Simulation summary

With r2SCAN+D3(BJ), we obtain for SO3 (space group P21/c) (+2.25% biaxial strain in the (001) plane) a cell length a of 6.236 angstrom, a unit-cell parameter b of 4.137 angstrom, a c-axis lattice parameter of 8.930 angstrom, a D_calc of 2.479 g/cm^3, a mean nearest-neighbor separation of 1.464 angstrom and a shortest center-to-vertex distance in the O coordination polyhedron of 1.408 angstrom. As measured, SO3 (P21/c) has a = 6.2, b = 4.06, c = 9.31 Å (X-ray diffraction, on the paper's own axes). As measured, unstrained SO3 (asbestos-like form, P21/c) has a density of 2.42 g/cm³.
Calculations on AgTeF₆ (space group #225) (+1.6% (111) biaxial strain) with DFT (r2SCAN) yield a cell length a of 8.616 angstrom, a D_calc of 3.633 g/cm^3, a mean nearest-neighbor separation of 2.029 angstrom, a shortest center-to-vertex distance in the F coordination polyhedron of 1.988 angstrom, a d_max from F to its first coordination shell of 1.988 angstrom and a strain along the (111) plane normal of -2.798 %.
Calculations on cubic perovskite MgTiO₃ with DFT (r2SCAN) yield a cell length a of 3.807 angstrom, a D_calc of 3.617 g/cm^3, a mean nearest-neighbor separation of 2.061 angstrom and an average nearest-neighbor distance around Mg (CN = 12) of 2.692 angstrom. As measured, MgTiO3 (geikielite, ilmenite type, R-3) has a density of 3.896 g/cm³ (299 K, X-ray diffraction).
Calculations on YMnFeSi₂ (space group #119) with DFT-PBEsol yield a cell length a of 3.844 angstrom, a c-axis lattice parameter of 10.05 angstrom, a D_calc of 5.722 g/cm^3, a mean nearest-neighbor separation of 2.442 angstrom and an average nearest-neighbor distance around Y (CN = 16) of 3.075 angstrom.
With DFT (r2SCAN), we obtain for Hf₂WAl₃ (space group #166) a cell length a of 5.258 angstrom, a c-axis lattice parameter of 13.10 angstrom, a D_calc of 9.876 g/cm^3, a mean nearest-neighbor separation of 2.783 angstrom, a shortest center-to-vertex distance in the W coordination polyhedron of 2.659 angstrom and a d_max from W to its first coordination shell of 2.659 angstrom.
Calculations on NdInOSe₂ (space group #129) with DFT-PBEsol yield a cell length a of 3.987 angstrom, a c-axis lattice parameter of 13.28 angstrom, a D_calc of 6.812 g/cm^3, a mean nearest-neighbor separation of 2.493 angstrom, a shortest center-to-vertex distance in the O coordination polyhedron of 2.309 angstrom and a d_max from O to its first coordination shell of 2.309 angstrom.
With DFT (r2SCAN), we obtain for Sc2ZrN3 (space group Immm) (-1% uniaxial strain along [010]) a cell length a of 3.209 angstrom, a unit-cell parameter b of 4.471 angstrom, a c-axis lattice parameter of 9.625 angstrom, a D_calc of 5.367 g/cm^3, a mean nearest-neighbor separation of 2.236 angstrom and a shortest center-to-vertex distance in the N coordination polyhedron of 2.236 angstrom.
Calculations on InSb3STe5 (space group Cm) with r2SCAN+D3(BJ) yield a cell length a of 20.39 angstrom, a unit-cell parameter b of 4.194 angstrom, a c-axis lattice parameter of 7.349 angstrom, a D_calc of 6.115 g/cm^3, a mean nearest-neighbor separation of 2.856 angstrom and a β angle of the conventional unit cell of 96.28 °.
Calculations on Pb2Sn2Se2TeS (space group Cm) (+1.6% uniaxial strain along [010]) with hybrid DFT (HSE06) yield a cell length a of 14.48 angstrom, a unit-cell parameter b of 4.400 angstrom, a c-axis lattice parameter of 7.460 angstrom, a D_calc of 6.856 g/cm^3, a mean nearest-neighbor separation of 2.908 angstrom and a shortest center-to-vertex distance in the Te coordination polyhedron of 3.034 angstrom.
Calculations on Nb2Ni3RhAl6 (space group I4mm) (at 10 GPa) with DFT (r2SCAN) yield a cell length a of 4.022 angstrom, a c-axis lattice parameter of 19.19 angstrom, a D_calc of 6.703 g/cm^3, a mean nearest-neighbor separation of 2.508 angstrom, a shortest center-to-vertex distance in the Ni coordination polyhedron of 2.428 angstrom and a d_max from Ni to its first coordination shell of 2.494 angstrom.
Calculations on rocksalt InN with hybrid DFT (HSE06) yield a cell length a of 4.639 angstrom, a D_calc of 8.574 g/cm^3, a mean nearest-neighbor separation of 2.319 angstrom, a shortest center-to-vertex distance in the In coordination polyhedron of 2.319 angstrom and a d_max from In to its first coordination shell of 2.319 angstrom. In experiments on InN (wurtzite, P63mc), the density is 6810 kg/m³ (300 K).
With DFT (r2SCAN), we obtain for Sr₃SSe₂ (space group #164) (2 GPa) a cell length a of 4.324 angstrom, a c-axis lattice parameter of 10.60 angstrom, a D_calc of 4.381 g/cm^3, a mean nearest-neighbor separation of 3.047 angstrom, a shortest center-to-vertex distance in the S coordination polyhedron of 3.014 angstrom and a d_max from S to its first coordination shell of 3.014 angstrom.
With DFT (r2SCAN), we obtain for Cs₂Na₃LiF₆ (space group #5) a cell length a of 5.948 angstrom, a unit-cell parameter b of 11.08 angstrom, a c-axis lattice parameter of 5.950 angstrom, a D_calc of 3.876 g/cm^3, a mean nearest-neighbor separation of 2.244 angstrom and a β angle of the conventional unit cell of 95.23 °.
With DFT (r2SCAN), we obtain for MgYGaSn (space group #47) a cell length a of 4.286 angstrom, a unit-cell parameter b of 4.513 angstrom, a c-axis lattice parameter of 4.633 angstrom, a D_calc of 5.590 g/cm^3 and a mean nearest-neighbor separation of 3.112 angstrom.
With hybrid DFT (HSE06), we obtain for CsK₂I₃ (space group #164) a cell length a of 5.195 angstrom, a c-axis lattice parameter of 12.82 angstrom, a D_calc of 3.279 g/cm^3 and a mean nearest-neighbor separation of 3.644 angstrom.
With DFT (r2SCAN), we obtain for PdCu4 (space group I4/m) (+1.5% uniaxial strain along [001]) a cell length a of 5.728 angstrom, a c-axis lattice parameter of 3.729 angstrom, a D_calc of 9.789 g/cm^3, a mean nearest-neighbor separation of 2.515 angstrom, a shortest center-to-vertex distance in the Pd coordination polyhedron of 2.582 angstrom and a d_max from Pd to its first coordination shell of 2.605 angstrom.
With DFT (r2SCAN), we obtain for alpha-BaHfP₂O₈ a cell length a of 8.547 angstrom, a unit-cell parameter b of 5.313 angstrom, a c-axis lattice parameter of 7.890 angstrom, a D_calc of 4.697 g/cm^3, a mean nearest-neighbor separation of 1.680 angstrom and a β angle of the conventional unit cell of 93.44 °.
With DFT (r2SCAN), we obtain for CsNO2 (space group Cm) (remark: doubtful: two programs disagree under PBEsol) a cell length a of 7.525 angstrom and a unit-cell parameter b of 5.852 angstrom.
Calculations on TaNbGe (space group Fmmm) with DFT (r2SCAN) yield a cell length a of 5.280 angstrom, a unit-cell parameter b of 8.749 angstrom, a c-axis lattice parameter of 8.773 angstrom, a D_calc of 11.36 g/cm^3, a mean nearest-neighbor separation of 2.663 angstrom and a shortest center-to-vertex distance in the Ta coordination polyhedron of 2.673 angstrom.
With DFT (r2SCAN), we obtain for GaAlP₂ (space group #115) a cell length a of 3.865 angstrom, a c-axis lattice parameter of 10.91 angstrom, a D_calc of 3.234 g/cm^3, a mean nearest-neighbor separation of 2.364 angstrom, a shortest center-to-vertex distance in the Ga coordination polyhedron of 2.362 angstrom and a d_max from Ga to its first coordination shell of 2.366 angstrom.
With hybrid DFT (HSE06), we obtain for CdO (space group #87) a cell length a of 9.069 angstrom, a c-axis lattice parameter of 3.762 angstrom, a D_calc of 5.514 g/cm^3 and a mean nearest-neighbor separation of 2.122 angstrom. When CdO (cubic, Fm-3m) is measured, the density is 8150 kg/m³ (298 K).
With r2SCAN+D3(BJ), we obtain for 4H-SnS₂ (space group #186) a cell length a of 3.658 angstrom, a c-axis lattice parameter of 11.90 angstrom, a D_calc of 4.403 g/cm^3, a mean nearest-neighbor separation of 2.569 angstrom, a shortest center-to-vertex distance in the S coordination polyhedron of 2.568 angstrom and a d_max from S to its first coordination shell of 2.569 angstrom. As measured, it has a = 3.645 Å (4H). As measured, SnS2 (berndtite, P-3m1) has a density of 4.5 g/cm³ (synthetic).
Calculations on Sc3In2Al2N7 (space group R-3m) (-2% biaxial strain in the (0001) plane) with hybrid DFT (HSE06) yield a cell length a of 3.057 angstrom, a c-axis lattice parameter of 54.02 angstrom, a D_calc of 5.886 g/cm^3, a mean nearest-neighbor separation of 2.162 angstrom, a shortest center-to-vertex distance in the In coordination polyhedron of 2.247 angstrom and a d_max from In to its first coordination shell of 2.273 angstrom.
Calculations on AlB₄N₅ (space group #119) (+1% strain applied along the [110] axis) with DFT (r2SCAN) yield a cell length a of 2.656 angstrom, a c-axis lattice parameter of 19.13 angstrom, a D_calc of 3.452 g/cm^3, a mean nearest-neighbor separation of 1.617 angstrom, a shortest center-to-vertex distance in the N coordination polyhedron of 1.593 angstrom and a d_max from N to its first coordination shell of 1.602 angstrom.
Calculations on Cs3TeO4F (space group P-43m) with hybrid DFT (HSE06) yield a cell length a of 6.223 angstrom, a D_calc of 4.199 g/cm^3 and a mean nearest-neighbor separation of 2.387 angstrom.
With DFT (r2SCAN), we obtain for Ga₃B₂P₃Sb₂ (space group #160) (+0.5% (0001) biaxial strain) a cell length a of 3.812 angstrom, a c-axis lattice parameter of 47.08 angstrom, a D_calc of 4.771 g/cm^3, a mean nearest-neighbor separation of 2.260 angstrom, a shortest center-to-vertex distance in the B coordination polyhedron of 1.970 angstrom and a d_max from B to its first coordination shell of 2.274 angstrom.
Calculations on ZrGeO₄ (space group #65) (-1.5% (010) biaxial strain) with DFT (r2SCAN) yield a cell length a of 6.431 angstrom, a unit-cell parameter b of 6.703 angstrom, a c-axis lattice parameter of 3.020 angstrom, a D_calc of 5.812 g/cm^3, a mean nearest-neighbor separation of 1.912 angstrom and a shortest center-to-vertex distance in the O coordination polyhedron of 1.847 angstrom.
With DFT (r2SCAN), we obtain for Mg₃BN₃ (space group #123) (+1.2% strain applied along the [110] axis) a cell length a of 3.087 angstrom, a c-axis lattice parameter of 7.838 angstrom, a D_calc of 2.796 g/cm^3, a mean nearest-neighbor separation of 1.747 angstrom, a shortest center-to-vertex distance in the N coordination polyhedron of 1.341 angstrom and a d_max from N to its first coordination shell of 2.202 angstrom. As measured, Mg3BN3 (tetragonal, high-pressure phase) has a density of 2.75 g/cm³.
Calculations on Sr2TiSnO6 (space group C2/m) with hybrid DFT (HSE06) yield a cell length a of 9.702 angstrom, a unit-cell parameter b of 5.608 angstrom, a c-axis lattice parameter of 5.634 angstrom, a D_calc of 5.821 g/cm^3, a mean nearest-neighbor separation of 2.079 angstrom and a β angle of the conventional unit cell of 125.4 °.
Calculations on PdS₂Cl₆ (space group #2) (3 GPa) with HSE06+D3 yield a cell length a of 4.059 angstrom, a unit-cell parameter b of 6.638 angstrom, a c-axis lattice parameter of 7.911 angstrom, a D_calc of 3.136 g/cm^3, a mean nearest-neighbor separation of 2.087 angstrom and a shortest center-to-vertex distance in the Cl coordination polyhedron of 1.985 angstrom.
With DFT (r2SCAN), we obtain for Nb₃B₄ (space group #71) (-0.8% (100) biaxial strain) a cell length a of 3.158 angstrom, a unit-cell parameter b of 3.277 angstrom, a c-axis lattice parameter of 13.98 angstrom, a D_calc of 7.392 g/cm^3, a mean nearest-neighbor separation of 2.062 angstrom and a shortest center-to-vertex distance in the Nb coordination polyhedron of 2.355 angstrom. Experimentally, Nb3B4 (Immm) has a = 3.137, b = 3.305, c = 14.82 Å (diffraction, on the paper's own axes). Experimentally, unstrained Nb3B4 (D7b, orthorhombic, Immm) has a density of 7.333 g/cm³ (calculated from the unit cell).
Calculations on Sr2TeBr2 (space group P-3m1) with r2SCAN+D3(BJ) yield a cell length a of 4.824 angstrom, a c-axis lattice parameter of 8.703 angstrom, a D_calc of 4.380 g/cm^3, a mean nearest-neighbor separation of 3.129 angstrom and an average nearest-neighbor distance around Br (CN = 3) of 3.068 angstrom.